zinc-blende InP, -0.75% axial strain in the [110] direction; PBEsol; volume: 25.3 Å³/atom [expt.: unstrained InP (F-43m): volume = 25.03 Å³/atom (diffraction)]
Ag6InSn (P4/mmm); LDA; volume: 17.3 Å³/atom
ZnCa4O5 (No. 139), +0.8% axial strain in the [001] direction; rigid-ion Morse (force field); volume: 13.0 Å³/atom
ordered SnS1.75Se0.25 (No. 6), -1.5% axial strain in the [100] direction; PBE+D3(BJ); volume: 22.8 Å³/atom
hcp Y (P63/mmc), at 3 GPa; MEAM (force field); volume: 31.3 Å³/atom [expt.: Y (P63/mmc) at ambient pressure: volume = 33.01 Å³/atom (diffraction)]
NiMn5O8 (No. 166); PBE (remark: not the ground state); volume: 11.1 Å³/atom
α-Ga, (001) in-plane biaxial strain of -1.5%; PET-OMAD-S (machine-learned potential); volume: 18.7 Å³/atom [expt.: unstrained Ga (Cmce): volume = 19.59 Å³/atom (diffraction)]
ReMoS3Se (No. 25), (010) in-plane biaxial strain of -0.8%; rev-vdW-DF2; volume: 18.0 Å³/atom
GaAlY4N6 (No. 8); SevenNet-l3i5 (machine-learned potential); volume: 15.6 Å³/atom
TiW6 (Fmmm), +1.2% biaxial strain in the (001) plane; PBEsol; volume: 15.9 Å³/atom
Cu2SbBr (No. 156); PBE+D4; volume: 23.4 Å³/atom
BiSrNO2 (No. 140), pressurized to 7.5 GPa; PBEsol; volume: 13.9 Å³/atom
calcite CaCO3; MACE-MPA-0 (machine-learned potential); volume: 12.6 Å³/atom [expt.: volume = 12.14 Å³/atom (diffraction)]
Al3Ga3N4Sb2 (No. 156), pressurized to 2 GPa; rev-vdW-DF2; volume: 15.2 Å³/atom
cubic MoBaO3; PBEsol; volume: 12.9 Å³/atom
ZnAg (No. 166); SevenNet-l3i5 (machine-learned potential); volume: 16.5 Å³/atom [expt.: ZnAg (Pm-3m): volume = 15.72 Å³/atom (diffraction)]
ZnMg4Sb (No. 166); PBEsol; volume: 23.7 Å³/atom
BeHgCdTe3 (No. 156); PBE+D3(BJ); volume: 30.3 Å³/atom
AlScLa2O6 (No. 123), pressurized to 8 GPa; CHGNet 0.3.0 (machine-learned potential); volume: 11.8 Å³/atom
Ta2O5 (No. 65), -1% axial strain in the [010] direction; PBEsol; volume: 13.5 Å³/atom [expt.: unstrained Ta2O5 (Pmmm): volume = 12.73 Å³/atom (diffraction)]
Al3GaB2N6 (No. 156); PBE; volume: 9.3 Å³/atom
hexagonal WSi2 (P6422); PET-OMat-S (machine-learned potential); volume: 13.6 Å³/atom [expt.: WSi2 (I4/mmm): volume = 13.48 Å³/atom (diffraction)]
In2NAs (No. 160), (11-20) in-plane biaxial strain of +3%; PET-MAD-S 1.6 (machine-learned potential); volume: 22.2 Å³/atom
beta-Si3N4 (No. 176), (0001) in-plane biaxial strain of +1.5%; PET-OMat-S+D3(BJ) (machine-learned potential); volume: 10.7 Å³/atom [expt.: unstrained Si3N4 (P63/m): volume = 10.40 Å³/atom (295 K, diffraction)]
PdPtSi2 (No. 11); LDA; volume: 14.6 Å³/atom
NiPt7Ge3Si5 (No. 6), (001) in-plane biaxial strain of -1.2%; PBEsol; volume: 14.9 Å³/atom
MoWS3Se (No. 156); PBE+D3(BJ); volume: 17.9 Å³/atom
Sc5B2N7 (No. 160); PBEsol; volume: 11.9 Å³/atom
Sn3SiO8 (C2/m); rigid-ion Morse (force field); volume: 11.0 Å³/atom
δ-WN (No. 187), -1.6% axial strain in the [1-100] direction; SevenNet-0 (machine-learned potential); volume: 10.4 Å³/atom [expt.: unstrained WN (P-6m2): volume = 10.23 Å³/atom (diffraction)]
ordered GaP0.5As0.5 (No. 156); PBE+D3; volume: 22.2 Å³/atom
Pd2LaSi2 (No. 139); PBE; volume: 18.5 Å³/atom